PBE run on B2 LuAu finished: volume = 22.1 Å³/atom [lab value: volume 21.35 Å³/atom (diffraction)]
PET-OMAD-S (machine-learned potential) run on ordered AlP0.75Sb0.25 [R3m] finished: volume = 22.3 Å³/atom
bond-order (force field) run on ZnTe finished: volume = 27.4 Å³/atom [lab value: volume 28.08 Å³/atom (diffraction)]
PBEsol run on Te [Pm-3m] finished: volume = 31.3 Å³/atom [lab value: Te (P3221): volume 33.77 Å³/atom (diffraction)]
r2SCAN run on B2SbAs [R3m] finished: volume = 15.9 Å³/atom
SevenNet-0 (machine-learned potential) run on MgSn2Pb2Se3Te2 [Cm] finished: volume = 29.6 Å³/atom
PBE run on LaAgO2 [R-3m] finished: volume = 19.8 Å³/atom
rev-vdW-DF2 run on BiSb5Se2Te7 [Cm] finished: volume = 32.0 Å³/atom
PET-OMat-S (machine-learned potential) run on Si3Ge2Sn [P3m1] finished: volume = 23.9 Å³/atom
PET-OMat-S (machine-learned potential) run on NiSi2 [Fm-3m] finished: volume = 13.3 Å³/atom [lab value: volume 13.17 Å³/atom (diffraction)]
PET-OMat-S (machine-learned potential) run on Mg2La [I41/amd] finished: volume = 28.2 Å³/atom [lab value: Mg2La (Fd-3m): volume 28.14 Å³/atom (diffraction)]
PET-OMat-S (machine-learned potential) run on ordered Hf0.5Ti0.5Mo0.5W0.5O4 [Pmmm] (remark: doubtful: it relaxed to a cell whose proportions differ from the given one's by over 8%) finished: volume = 12.0 Å³/atom
rigid-ion Morse (force field) run on Ca3CoTiO6 [R-3c] finished: volume = 12.2 Å³/atom
PET-OMat-S+D3(BJ) (machine-learned potential) run on Ca3NAs [Pm-3m] finished: volume = 20.8 Å³/atom [lab value: Ca3NAs (Pnma): volume 21.59 Å³/atom (diffraction)]
SevenNet-0+D3(BJ) (machine-learned potential) run on rhombohedral Al4C3 [R-3m] finished: volume = 11.4 Å³/atom [lab value: volume 11.42 Å³/atom (diffraction)]
PBE run on SnSe2 [Fd-3m] finished: volume = 28.2 Å³/atom [lab value: SnSe2 (P-3m1): volume 25.74 Å³/atom (diffraction)]
PET-MAD-S 1.6+D3(BJ) (machine-learned potential) run on BiSbSeTe2 [C2/m] finished: volume = 31.7 Å³/atom
PBEsol run on TiFe [R-3m] finished: volume = 12.4 Å³/atom [lab value: TiFe (Pm-3m): volume 13.18 Å³/atom (diffraction)]
PET-MAD-S 1.6 (machine-learned potential) run on SnGe2SeTe2 [P3m1] finished: volume = 28.3 Å³/atom
PBEsol run on Mn2Fe2Co [Cm] finished: volume = 10.1 Å³/atom
PBEsol run on LuF3 [P-3c1] finished: volume = 10.9 Å³/atom
PBE run on Zr5Be [R32] finished: volume = 21.1 Å³/atom
MACE-MPA-0 (machine-learned potential) run on LiAlO2 [P4/mmm] finished: volume = 7.8 Å³/atom [lab value: LiAlO2 (P41212): volume 10.52 Å³/atom (diffraction)]
PBEsol run on Pd2GeSi [Pmn21] finished: volume = 15.2 Å³/atom
SevenNet-0 (machine-learned potential) run on In2O3 [Pbcn] finished: volume = 12.9 Å³/atom [lab value: In2O3 (R-3c): volume 12.61 Å³/atom (diffraction)]
r2SCAN run on rutile-type ZrO2 [P4_2/mnm] finished: volume = 12.9 Å³/atom [lab value: ZrO2 (P21/c): volume 11.70 Å³/atom (diffraction)]
PET-OMat-S (machine-learned potential) run on AlSb finished: volume = 30.2 Å³/atom [lab value: volume 28.86 Å³/atom (diffraction)]
PBE run on Sr2HfSnO6 [Pmna] finished: volume = 14.0 Å³/atom
PBEsol run on ScNbC2 [R-3m] finished: volume = 11.4 Å³/atom
MACE-MPA-0 (machine-learned potential) run on Heusler MnNi2Sb [Fm-3m] finished: volume = 14.1 Å³/atom [lab value: volume 13.50 Å³/atom (diffraction)]
r2SCAN run on Si3As4 [P-43m] finished: volume = 21.6 Å³/atom
MACE-MPA-0 (machine-learned potential) run on ordered Li2Zr0.5Ti0.5O3 [C2] finished: volume = 9.7 Å³/atom